Simulation summary

At the HSE06 level, V4Cr in R-3m, no. 166 (at 12 GPa) shows a lowest optical phonon at the zone centre (negative if imaginary) of 232.8 cm⁻¹.
At the r2SCAN+SOC level, Ag2Pt5 in I4/mmm, no. 139 shows a volume of 15.8 Å³/atom.
According to PBEsol, Ti2GeC MAX phase in P63/mmc has a formation energy of -0.91 eV/atom.
At the SevenNet-0+D3(BJ) (machine-learned potential) level, LaAsO3 in R3m, no. 160 shows an elastic constant C44 of 13.28 GPa, a Poisson's ratio (Hill average) of 0.384, a longitudinal speed of sound in a polycrystal of 3.826 km/s, a transverse speed of sound in a polycrystal of 1.663 km/s and an elastic Debye temperature of 204.4 K.
According to MACE-MPA-0 (machine-learned potential), CaLa2Ga3 in P4/mmm, no. 123 (remark: without LO-TO splitting) has a highest zone-center phonon of 177 cm-1.
According to PBEsol, Sc2InYN4 in R-3m, no. 166 has an elastic constant C13 of 98.56 GPa, an elastic constant C33 of 368.7 GPa, an elastic constant C44 of 105.3 GPa, a Poisson's ratio (Hill average) of 0.241, a longitudinal speed of sound in a polycrystal of 7.718 km/s and a transverse speed of sound in a polycrystal of 4.510 km/s.
At the PBEsol level, ScYO2 in R-3m, no. 166 (remark: without LO-TO splitting) shows a highest zone-center phonon of 611 cm-1.
According to HSE06, Sc2SbAsO6 in R3m (+1.6% biaxial strain in the (10-10) plane) has a theoretical smallest direct gap of 5.223 eV, an energy relative to the unstrained cell of 3.030 meV/atom and a mean in-plane stress, positive in tension of 2.039 GPa.
At the HSE06 level, Ag2In2SeTe3 in C2 shows a formation energy of -0.44 eV/atom.
At the HSE12s level, HfNb3PdIn in P1, no. 1 shows a volume of 18.3 Å³/atom.
At the r2SCAN level, Mg2HgZn3Te6 in P3m1, no. 156 (remark: without LO-TO splitting) shows a highest zone-center phonon of 286 cm-1.
According to HSE06, HgZn4S5 in I-4 (+1.6% biaxial strain in the (001) plane, other dimensions held) has a theoretical smallest direct gap of 2.426 eV.
At the r2SCAN level, IrRh3Cu in Cm shows a volume of 13.4 Å³/atom.
At the HSE06 level, Zn4O3S in I-42m, no. 121 (at 12 GPa) shows a theoretical smallest direct gap of 2.538 eV.
At the PBEsol level, Ca2ZnPtN in P4/mmm shows a theoretical band gap of 0.00 eV.
At the PBEsol level, Cd3PBr2Cl in Pm, no. 6 (remark: without LO-TO splitting) shows a highest zone-center phonon of 353 cm-1.
According to HSE06, Ta2O5 in Cmmm, no. 65 (at 3 GPa) has a theoretical smallest direct gap of 4.180 eV. In experiments on Ta2O5 (Amm2) at ambient pressure, the band gap is 4.0 eV (powder, diffuse reflectance).
According to HSE06+BSE, Ba2CdWO6 in I4/m, no. 87 (at 2 GPa) has a binding energy of the lowest direct exciton of 1.008 eV, an energy of the lowest bright exciton of 4.218 eV and a refractive index at 589 nm with excitons of 2.259.
At the r2SCAN level, Sn3GeO8 in P-4m2, no. 115 (-1% (110) biaxial strain) shows an energy relative to the unstrained cell of 1.697 meV/atom and a mean in-plane stress, positive in tension of -2.127 GPa.
According to HSE06, B2NP in Pmc21, no. 26 (+2.4% (001) biaxial strain) has a theoretical smallest direct gap of 1.879 eV.
At the PBEsol level, TaIrCoAl in R3m, no. 160 ((110) plane strained biaxially by -3%, remaining dimensions unchanged) shows a highest zone-centre vibration of the computed cell of 352.2 cm⁻¹, a largest spin moment on one atom of 1.190 μB, an energy relative to the unstrained cell of 46.68 meV/atom and a mean in-plane stress, positive in tension of -19.10 GPa.
At the r2SCAN level, CdGe4Te5 in I4/mmm shows a formation energy of -0.08 eV/atom.
According to r2SCAN+D3(BJ), Janus SnSSe in P3m1, no. 156 (ε_[11-20] = +2%, uniaxial) has a theoretical band gap of 1.09 eV. In the lab, SnSSe (alloy, P-3m1) shows a band gap of 1.59 eV (nanostructure, diffuse reflectance).
According to PET-OMAD-S (machine-learned potential), Hf2TiC3 in I4/mmm, no. 139 has a bulk modulus of 231 GPa.
At the EV93 level, Al5N2As2Sb in R3m, no. 160 (remark: doubtful) shows a density of states within about 0.2 eV of the Fermi level of 0.181 states/eV per atom.
At the r2SCAN level, Ca2InSn in P4/mmm, no. 123 shows a volume of 27.8 Å³/atom.
At the MS2 level, Ba2ZnGe in Amm2, no. 38 (in the Ba2SnGe lattice) shows a density of states within about 0.2 eV of the Fermi level of 0.902 states/eV per atom and a mean Fermi velocity of 2.077 10⁵ m/s.
According to r2SCAN, YCo2SiAs in I4mm (on the lattice of YCo2SiP) has a magnetic moment of 0.26 μB/atom.
At the PBEsol level, Ag5Zn in Pmmm, no. 47 shows an elastic Debye temperature of 205.9 K.
According to HSE06, MgZn3Se3Te in Pmm2, no. 25 (in the CdZn3Se3Te lattice) (remark: without LO-TO splitting) has a highest zone-center phonon of 308 cm-1.
At the EAM (force field) level, L10 AuCu in P4/mmm, no. 123 (ε_[110] = +1%, uniaxial) shows a lowest optical phonon at the zone centre (negative if imaginary) of 139.4 cm⁻¹.
According to PET-OMat-S+D3(BJ) (machine-learned potential), HfGe2Si3N8 in R-3m, no. 166 has an elastic constant C44 of 160.9 GPa, a Poisson's ratio (Hill average) of 0.208, a longitudinal speed of sound in a polycrystal of 8.530 km/s, a transverse speed of sound in a polycrystal of 5.178 km/s and an elastic Debye temperature of 798.3 K.